According to revPBE, K₂N₂O₃S₃ (Pm, no. 6) has a volume of 23.3 Å3/atom. According to PW91, cubic PbHfO3 (Pm-3m) has a volume of 14.4 Å3/atom. When PbHfO3 (Pbam) is measured, the volume is 13.97 Å³/atom (diffraction). According to Vashishta (force field), zinc-blende InP (F4̄3m, no. 216) (biaxially strained by -1.2% in the (110) plane) has a volume of 24.9 Å3/atom. As measured, unstrained InP (F-43m) has a volume of 25.41 Å³/atom (diffraction). At the PBEsol level, E-phase TiNiSi (3 GPa) shows a volume of 12.6 Å3/atom. Experiment gives TiNiSi (Pnma) at ambient pressure a volume of 13.19 Å³/atom (diffraction). According to optB88-vdW, Pb₄S₂SeTe (Pm, no. 6) has a volume of 32.0 Å3/atom. At the AM05 level, Mg₂CdZnO₄ (Pm, no. 6) shows a volume of 13.1 Å3/atom. According to MS2, L12 Pt₃Sn has a volume of 15.9 Å3/atom. Measurements on Pt3Sn (Pm-3m) find a volume of 16.00 Å³/atom (diffraction). At the PBEsol level, Zr₂VRu₃Si₃ (Amm2, no. 38) (biaxially strained by +1% in the (001) plane) shows a volume of 15.0 Å3/atom. At the LDA level, Mg2PtPb (P63/mmc) shows a volume of 20.0 Å3/atom. According to PBEsol, In₄Te₂SeS (Fmm2, no. 42) (1 GPa) has a volume of 26.9 Å3/atom. At the PBE level, stannite Cu₂ZnSnSe₄ shows a volume of 23.9 Å3/atom. In the lab, it shows a volume of 22.93 Å³/atom (diffraction). According to MACE-MPA-0 (machine-learned potential), HfCo6Ge4Si2 (P-6m2) has a volume of 12.9 Å3/atom. At the PBE level, Pb₂BiNbO₆ (Amm2, no. 38) shows a volume of 18.3 Å3/atom. According to PBEsol, HfZrTiN₃ (Imm2, no. 44) has a volume of 10.9 Å3/atom. At the rigid-ion Morse (force field) level, BaAl₂ZrO₆ (P4/mmm, no. 123) (2.5 GPa) shows a volume of 10.4 Å3/atom. At the PBE level, MgZnZr₂O₆ (R3, no. 146) shows a volume of 11.9 Å3/atom. According to PW91, La₂Sb (I4/mmm, no. 139) has a volume of 33.5 Å3/atom. Experiment gives La2Sb (I4/mmm) a volume of 32.32 Å³/atom (diffraction). At the PBE level, HfZrTiO₆ (P3m1, no. 156) shows a volume of 10.5 Å3/atom. According to PET-OMat-S (machine-learned potential), La₂PtSi₆ (Amm2, no. 38) has a volume of 20.6 Å3/atom. At the PBE+U level, Eu₂Os₃Tl₁₀ (P4/mbm, no. 127) shows a volume of 24.6 Å3/atom. At the EAM (force field) level, AgAu₄Pd (P6̄m2, no. 187) (9 GPa) shows a volume of 16.0 Å3/atom. At the WC level, HfZrSi2 (P21/m) (+1% biaxial strain in the (001) plane) shows a volume of 17.3 Å3/atom. At the PET-MAD-S 1.6 (machine-learned potential) level, ZrMoN₂ (R3̄m, no. 166) (biaxially strained by -1.5% in the (0001) plane) shows a volume of 10.9 Å3/atom. According to AM05, PbC (R3̄m, no. 166) has a volume of 21.4 Å3/atom. At the PBE+D3(BJ) level, In₂Ga₂SSe₃ (P3m1, no. 156) (biaxially strained by +2% in the (0001) plane) shows a volume of 26.7 Å3/atom. According to LDA, Cs₂GeSe₃ (C2/m, no. 12) has a volume of 35.0 Å3/atom. According to PBEsol, In2AlP3 (P3m1) has a volume of 23.6 Å3/atom. According to PBEsol, NaAgO (P4₂/mmc, no. 131) has a volume of 14.6 Å3/atom. Experiment gives NaAgO (I-4m2) a volume of 17.37 Å³/atom (diffraction). At the PBE+D3(BJ) level, SnMgO₂ (P4mm, no. 99) (4 GPa) shows a volume of 15.1 Å3/atom. According to PBEsol, Lu₄PtCd (F4̄3m, no. 216) has a volume of 23.8 Å3/atom. According to r2SCAN, Mo₂N (I4₁/amd, no. 141) has a volume of 12.0 Å3/atom. In experiments on it, the volume is 11.76 Å³/atom (diffraction). According to EAM (force field), Mg2Pb (Fm-3m) (at 2 GPa) has a volume of 28.9 Å3/atom. Experimentally, Mg2Pb (Fm-3m) at ambient pressure has a volume of 26.38 Å³/atom (293 K, diffraction).